With HSEsol, we obtain for Ti4AsInN2 (space group P-6m2) a near-Fermi-level density of states (DOS, window half-width ≈ 0.2 eV) of 0.355 states/eV per atom.
With hybrid DFT (HSE06), we obtain for MoSiGe (space group P3212) (+1.5% biaxial strain in the (0001) plane) an a of 4.744 Å, a cell parameter along the c axis of 6.594 Å, a density of 7.622 g/cm³, an average nearest-neighbor distance of 2.584 Å, a smallest first-neighbour distance of silicon of 2.583 Å and a first-shell Si bond distance (max.) of 2.751 Å.
Calculations on ordered Bi$_{2}$Te$_{2.25}$S$_{0.75}$ (space group Pm) with rVV10 yield a m$_{h}$* (harmonic average over directions) of 0.274 m0, a highest zone-center phonon frequency of the computed cell of 222.4 cm⁻¹ and an enthalpy of mixing ΔH$_{mix}$ from the Pnma end members Bi$_{2}$S$_{3}$ and Bi$_{2}$Te$_{3}$ of 24.78 meV per atom.
Calculations on Zr$_{5}$NbC$_{6}$ (space group P$\bar{3}$m1) with optB86b-vdW yield a near-Fermi-level density of states (DOS, window half-width ≈ 0.4 eV) of 0.228 states/eV per atom.
Calculations on PtCs$_{2}$F$_{4}$Cl$_{2}$ (space group I4/mmm) (+1% uniaxial strain along [001]) with DFT (r2SCAN) yield a mean atomic volume of 23.1 Å³ per atom.
Calculations on SnTaV$_{2}$ (space group Cmcm) (-2.25% biaxial strain in the (001) plane, other dimensions held) with DFT-PBEsol yield a calculated bandgap energy of 0.00 eV.
Calculations on InGaBP3 (space group P3m1) (+1% biaxial strain in the (0001) plane) with hybrid DFT (HSE06) yield a strain along the (0001) plane normal of -0.422 %.
With hybrid DFT (HSE06), we obtain for Ga$_{2}$Fe$_{2}$Ge (space group C2/m) (remark: not the ground state) a calculated bandgap energy of 0.00 eV.
Calculations on InGa3Al4P8 (space group R3m) with DFT (r2SCAN) yield a m$_{h}$* (harmonic average over directions) of 0.404 m0.
Calculations on MgScIrRh (space group F-43m) with DFT-PBEsol yield a near-Fermi-level density of states (DOS, window half-width ≈ 0.2 eV) of 0.422 states/eV per atom, an average Fermi velocity of 7.478 10⁵ m/s, a VRH shear modulus G of 72.84 GPa, an E$_{Hill}$ of 189.2 GPa, an elastic stiffness coefficient c$_{11}$ of 236.8 GPa and an elastic stiffness coefficient c$_{12}$ of 116.5 GPa.
With MACE-MPA-0 (machine-learned potential), we obtain for CaSb$_{2}$HfO$_{6}$ (space group R3) an E$_{f}$ of -2.46 eV/atom.
With r²SCAN+SOC, we obtain for MoNbAs$_{2}$ (space group Imm2) a mean atomic volume of 16.8 Å³ per atom.
With DFT (r2SCAN), we obtain for TiZrC (space group C2/m) a bulk resistivity at room temperature of 36.9 μΩ-cm.
As measured, Zr3Si (P42/n) has a formation enthalpy of -52 kcal/mol (single crystal, 298.15 K). Calculations on Zr3Si (space group I4/mmm) with vdW-DF-cx yield an E$_{f}$ of -0.36 eV/atom.
With SCAN, we obtain for Ni$_{2}$PdVGe$_{2}$ (space group P4mm) a near-Fermi-level density of states (DOS, window half-width ≈ 0.2 eV) of 0.857 states/eV per atom.
Experiment gives NbLiO3 (R3c) an optical gap of 3.8 eV (optical absorption). With AM05, we obtain for trigonal NbLiO$_{3}$ a calculated bandgap energy of 3.50 eV.
With PET-MAD-S 1.6 (machine-learned potential), we obtain for VW$_{3}$GeSi$_{7}$ (space group P4mm) an E$_{f}$ of -0.28 eV/atom.
Calculations on MgHgS2 (space group R-3m) with DFT (LDA) yield a mean atomic volume of 21.9 Å³ per atom.
With PET-OMat-S (machine-learned potential), we obtain for MoV$_{2}$TiN$_{4}$ (space group P3m1) a lowest ω$_{opt}$(Γ) (< 0 if imaginary) of 141.4 cm⁻¹.
Calculations on AlInO$_{3}$ (space group R3c) with AFQMC yield a cohesive energy of the solid of 5.458 eV/atom.
Calculations on CuSnSeS2 (space group C2/m) with r²SCAN+rVV10 yield an average distance from the Cu site to its 4 nearest neighbors of 2.390 Å.
With DFT-PBEsol, we obtain for CuAl3As2S2 (space group P-4m2) (remark: without LO-TO splitting) a highest-frequency Γ mode without LO–TO splitting of 432 cm⁻¹.
With MACE-MPA-0 (machine-learned potential), we obtain for Mo$_{3}$Ta (space group Cmcm) a mean atomic volume of 16.3 Å³ per atom.
Calculations on ordered Sc$_{0.25}$In$_{0.25}$Al$_{0.5}$N (space group R$\bar{3}$m) (-2.4% biaxial strain in the (0001) plane) with hybrid DFT (HSE06) yield a calculated minimum direct band gap of 3.415 eV.
Calculations on K2AgIrCl6 (space group P-3m1) with SOGGA11 yield a calculated bandgap energy of 1.64 eV.
Calculations on ordered Sr$_{0.5}$Ba$_{0.5}$Se$_{0.5}$Te$_{0.5}$ (space group R3m) with MS2 yield a CBM effective mass of 0.39 m0.
Calculations on Zr$_{3}$Ta$_{3}$CN$_{2}$ (space group P3m1) with BLYP yield a near-Fermi-level density of states (DOS, window half-width ≈ 0.2 eV) of 0.599 states/eV per atom.
With hybrid DFT (HSE06), we obtain for ordered Mg$_{0.2}$Cd$_{0.4}$Zn$_{0.4}$O (space group R3m) (+2% biaxial strain in the (10-10) plane) (remark: without LO-TO splitting) a highest-frequency Γ mode without LO–TO splitting of 616 cm⁻¹.
Calculations on BiSc$_{3}$SeTe$_{5}$ (space group Cm) with M05-2X yield a calculated bandgap energy of 3.46 eV.
As measured, unstrained Pt3Ag (Pm-3m) has a volume of 14.83 Å³/atom (diffraction). With PET-OMat-S (machine-learned potential), we obtain for L12 Pt3Ag (space group Pm-3m) (+1% uniaxial strain along [110]) a mean atomic volume of 16.0 Å³ per atom.
With MS2, we obtain for SnGeSe4 (space group C2) (-2% uniaxial strain along [100]) a calculated bandgap energy of 1.96 eV.
Calculations on Au$_{2}$Pt$_{3}$ (space group R$\bar{3}$m) with MACE-MPA-0 (machine-learned potential) yield an E$_{f}$ of 0.04 eV/atom.